First-principles data

ordered Si0.375Ge0.625 (space group P-43m)
functional: GFN1-xTB (tight binding)
atomic volume: 23 Å³/atom

CuInTe2 (space group P-4m2)
functional: PET-OMat-S+D3(BJ) (machine-learned potential)
atomic volume: 27 Å³/atom
experiment: CuInTe2 (I-42d): volume = 29.33 Å³/atom (diffraction)